crystal; space group; case; expt.; theory; remark; result
LaRu2Al2B; P4/mmm; Pt substituting for Ru, 1 in 8; -; rev-vdW-DF2; -; density of states within about 0.4 eV of the Fermi level 0.399 states/eV per atom
TaMoSe4; P-6m2; W substituting for Ta, 1 in 4; -; PBE+D3(BJ); doubtful; density of states within about 0.4 eV of the Fermi level 0.303 states/eV per atom
TiTaGe2Si2; No. 22; -; -; optB88-vdW; -; density of states within about 0.4 eV of the Fermi level 0.341 states/eV per atom
Ta2NbSi6; No. 21; neutral Nb-site vacancy, calculated in a cell of 36 atoms; -; r2SCAN; -; density of states within about 0.4 eV of the Fermi level 0.284 states/eV per atom
CsGaRe2O6; No. 123; N dopant on an O site (4-fold site), with 8.33% nitrogen; -; PBEsol; -; density of states within about 0.4 eV of the Fermi level 0.496 states/eV per atom
anatase-type IrO2; -; neutral H interstitial, calculated in a cell of 30 atoms; -; r2SCAN+D3(BJ)-ATM; -; density of states within about 0.4 eV of the Fermi level 0.468 states/eV per atom
Lu2Zn17; No. 166; Ga dopant on a Zn site (10-fold site), 1 in every 34 substituted; -; PBEsol; -; density of states within about 0.4 eV of the Fermi level 0.216 states/eV per atom
TaC; No. 139; N dopant on a C site, -1.6% biaxial strain in the (001) plane, 1/16 doping; -; SCAN; -; density of states within about 0.4 eV of the Fermi level 0.272 states/eV per atom
Ta6CN2; No. 162; neutral N-site vacancy, calculated in a cell of 27 atoms; -; PBE; -; density of states within about 0.4 eV of the Fermi level 0.452 states/eV per atom
Au5CuSn6; No. 148; Zn dopant on an Au site (site 2 of 3), with 20% zinc; -; LDA (VWN); -; density of states within about 0.4 eV of the Fermi level 0.386 states/eV per atom
B2 FeRh; -; -; ordered moment 3.2 μB (CsCl type, for Fe, ferromagnetic phase, above transition, neutron diffraction); PBEsol; -; "density of states within about 0.4 eV of the Fermi level 1.038 states/eV per atom; spin polarisation near the Fermi level -52.24 %; largest spin moment on one atom 3.122 μB; Drude plasma energy (mean over directions) 5.919 eV; resistivity times mean free path, ρλ (mean over directions) 7.417 10⁻¹⁶ Ω m²"
Si3CGe2; No. 119; -; -; PBEsol; doubtful; density of states within about 0.4 eV of the Fermi level 0.136 states/eV per atom
AgCu4Al5; Cm; neutral Ag-on-Cu antisite (next to 2 Ag, 7 Al and 3 Cu), 30-atom cell; -; PBE; -; density of states within about 0.4 eV of the Fermi level 0.199 states/eV per atom
In3PSb2; No. 156; -; -; r2SCAN+D3(BJ); -; density of states within about 0.4 eV of the Fermi level 0.041 states/eV per atom
B2 IrAl; -; -; -; LAK; doubtful; density of states within about 0.4 eV of the Fermi level 0.213 states/eV per atom
AuCu3-type YPt3; -; -; -; PBEsol; -; density of states within about 0.4 eV of the Fermi level 0.605 states/eV per atom
HfZrCN; P3m1; W substituting for Zr, 25% W; -; r2SCAN; -; density of states within about 0.4 eV of the Fermi level 0.239 states/eV per atom
BaCaAu2Si2; No. 25; -; -; PBEsol; -; density of states within about 0.4 eV of the Fermi level 0.564 states/eV per atom
TiPd2Zn; No. 123; Mn dopant on a Ti site, with 25% manganese; -; PBEsol; -; "density of states within about 0.4 eV of the Fermi level 0.682 states/eV per atom; spin polarisation near the Fermi level -2.36 %; net spin moment of the cell 4.482 μB; largest spin moment on one atom 3.876 μB"
ZrPtSe3Te; No. 156; S dopant on a Te site, 1 in every 4 substituted; -; rev-vdW-DF2; -; density of states within about 0.4 eV of the Fermi level 0.208 states/eV per atom
TiTaAl6; No. 65; -; -; PBE; -; density of states within about 0.4 eV of the Fermi level 0.306 states/eV per atom
Sn3SiGeC3; No. 156; -; -; PBEsol; -; density of states within about 0.4 eV of the Fermi level 0.205 states/eV per atom
TaWSe4; No. 164; -; -; LDA; -; density of states within about 0.4 eV of the Fermi level 0.365 states/eV per atom
CoCdAs; No. 129; neutral As-site vacancy, calculated in a cell of 24 atoms; -; optB88-vdW; -; "density of states within about 0.4 eV of the Fermi level 0.733 states/eV per atom; spin polarisation near the Fermi level -1.26 %; net spin moment of the cell 4.015 μB; largest spin moment on one atom 0.572 μB"
infinite-layer SrFeO2; -; -; ordered moment 3.6 μB (for Fe, 10 K, neutron powder diffraction); PBE; -; "density of states within about 0.4 eV of the Fermi level 0.486 states/eV per atom; spin polarisation near the Fermi level -66.62 %; largest spin moment on one atom 2.879 μB"
Pt3TeSe5; No. 156; neutral Se-site vacancy (site 5 of 5), calculated in a cell of 36 atoms; -; rev-vdW-DF2; -; density of states within about 0.4 eV of the Fermi level 0.315 states/eV per atom
HfTaSe3Te; No. 6; Cl dopant on a Se site (site 4 of 6), 1 in every 12 substituted; -; r2SCAN+D3(BJ); -; density of states within about 0.4 eV of the Fermi level 0.434 states/eV per atom
IrCoGeSi; P21; -; -; r2SCAN; -; density of states within about 0.4 eV of the Fermi level 0.409 states/eV per atom
CuO; -; Bi dopant on a Cu site in a sheet, with 25% bismuth; -; PBEsol; -; density of states within about 0.4 eV of the Fermi level 0.368 states/eV per atom
NbWS2Se2; No. 187; neutral S-site vacancy, calculated in a cell of 24 atoms; -; r2SCAN+D3(BJ); doubtful; density of states within about 0.4 eV of the Fermi level 0.251 states/eV per atom
WGeSi; No. 42; -; -; AM05; -; density of states within about 0.4 eV of the Fermi level 0.205 states/eV per atom
ScAgGe; No. 189; As dopant on a Ge site (next to 3 Ag and 6 Sc), 1 in every 9 substituted; -; PBEsol; -; density of states within about 0.4 eV of the Fermi level 0.282 states/eV per atom